DFT results

At the r2SCAN+rVV10 level, sodium iodate (space group No. 62) shows a volume of 14 Å³/atom. Experiment gives it a volume of 14.94 Å³/atom (diffraction).